Calculated properties

SCAN+rVV10 predicts that Ni substituting for Co in SrCo2Ga3 in Cmcm (1 in 8) (remark: doubtful: it includes the strain energy of another functional's geometry) has a substitution energy of -0.60 eV.
HSE06 hybrid DFT predicts that an In atom occupying a Ga lattice site (InGa) in a sheet of BGaNP (sublattice concentration 1/8) (remark: doubtful: it includes the strain energy of another functional's geometry) has a substitution energy of 0.98 eV.
r2SCAN meta-GGA gives BGa3NP3 in #38 a lattice constant a of 3.500 Å, a lattice constant b of 7.100 Å and a lattice constant c of 10.07 Å.
N12 gives the (1 0 0) surface plane of barium lanthanum oxide Ba3LaO4 in #139 (film thickness 13.4 Å) a work function of 2.15 eV.
HSE06 hybrid DFT gives the (0 0 1) surface plane of MgLa2 intermetallic in #63 (film thickness 11.4 Å) a computed band gap of 0.00 eV.
GGA-PBEsol gives MnCoPtNi6 in Cm a magnetic moment of 0.98 μB/atom.
PBEsol+DMFT predicts that a neutral Cr interstitial in CrAlSe3 in Cmc21 (30-atom cell) has a largest lasting moment of a d shell in the paramagnet of 4.598 μB and a largest instantaneous moment of a d shell of 4.643 μB.
r²SCAN+D3(BJ) gives the hafnium vanadium selenide Hf2VSe6 in #148 a formation energy of -1.27 eV/atom.
r2SCAN meta-GGA gives an As atom occupying a Se lattice site (AsSe) (site 2 of 4) in titanium molybdenum selenide TiMo3Se8 in #187 (sublattice concentration 1/24) a density of states within about 0.4 eV of the Fermi level of 0.258 states/eV per atom.
r2SCAN meta-GGA gives Mg2Pt3Al intermetallic in #65 a lattice constant a of 4.129 Å, a lattice constant b of 12.39 Å, a lattice constant c of 7.068 Å, a density of 12.14 g/cm³, a mean distance to the nearest neighbour of 2.667 Å and a shortest distance between two atoms of 2.623 Å.
HISS predicts that the (100) surface of Sc2Ti2Sn2O in I4/mmm (4.1 Å film) (remark: doubtful: it includes the strain energy of another functional's geometry) has a surface energy of 1.34 J/m2.
r2SCAN meta-GGA gives the (11-20) surface plane of gold indium antimonide Au4In2Sb in #166 (film thickness 5.4 Å) (remark: doubtful) a density of states within about 0.2 eV of the Fermi level of 0.458 states/eV per atom.
r2SCAN meta-GGA predicts that CdZnS2 in Pna21 has a formation energy of -0.91 eV/atom.
HSE06 hybrid DFT gives Cl8FRe3 in #12 (middle dopant–dopant configuration) (remark: doubtful: it includes the strain energy of another functional's geometry) an interaction energy of the pair (negative for attraction) of 0.377 eV.
optB88-vdW gives Sn substituting for Mg in Mg2WRh3 in P4/mmm (1 in 8) a density of states within about 0.4 eV of the Fermi level of 0.568 states/eV per atom.
HISS gives the (1 1 0) surface plane of Mo5Pt4 intermetallic in #139 (film thickness 17.7 Å) a computed band gap of 0.00 eV.
HISS+SOC predicts that a film, in (10-10) orientation, of Sc3RhCu2 intermetallic (t_film ≈ 8 Å, surface ∥ parent {211}_cubic, outermost Cu → Au) has a work function of 3.59 eV.
r²SCAN+D3(BJ) gives AsClSe in #156 an electron effective mass of 0.30 m_e.
DFT-LDA gives a Br atom occupying a Se lattice site (BrSe) (site 3 of 4) in MoS2Se4Te2W3 in #156 (sublattice concentration 1/12) (remark: doubtful: it includes the strain energy of another functional's geometry) a substitution energy of 1.13 eV.
rVV10 predicts that an As atom occupying a Se lattice site (AsSe) (site 2 of 2) in NbSe2 (niobium diselenide) in #8 (sublattice concentration 1/24) (remark: doubtful: the cells may differ in a second way, such as a distortion that only some of them made, so their differences needn't come from the stated change) has a density of states within about 0.4 eV of the Fermi level of 0.714 states/eV per atom.
r2SCAN meta-GGA gives CdSe2Te2Zn3 (11-20) in #160 (film thickness 4.2 Å) an ionization potential of 5.82 eV.
r²SCAN+rVV10 gives BaO6SrWZn in #216 a computed widest gap near the Fermi level of 3.331 eV and a computed gap between filled and empty levels of 3.331 eV. In experiments on BaO6SrWZn (Fm-3m), the band gap is 3.5 eV (powder, 295 K, diffuse reflectance).
r2SCAN meta-GGA predicts that SrCaZn2As3 in P-1 has a lattice constant a of 4.252 Å, a lattice constant b of 8.222 Å and a lattice constant c of 9.712 Å.
r2SCAN meta-GGA gives a film, in (0001) orientation, of titanium bismuth nitride Ti6Bi2N (≈14-Å-thick layer, indices in the ordered crystal's lattice basis) a work function of 3.93 eV.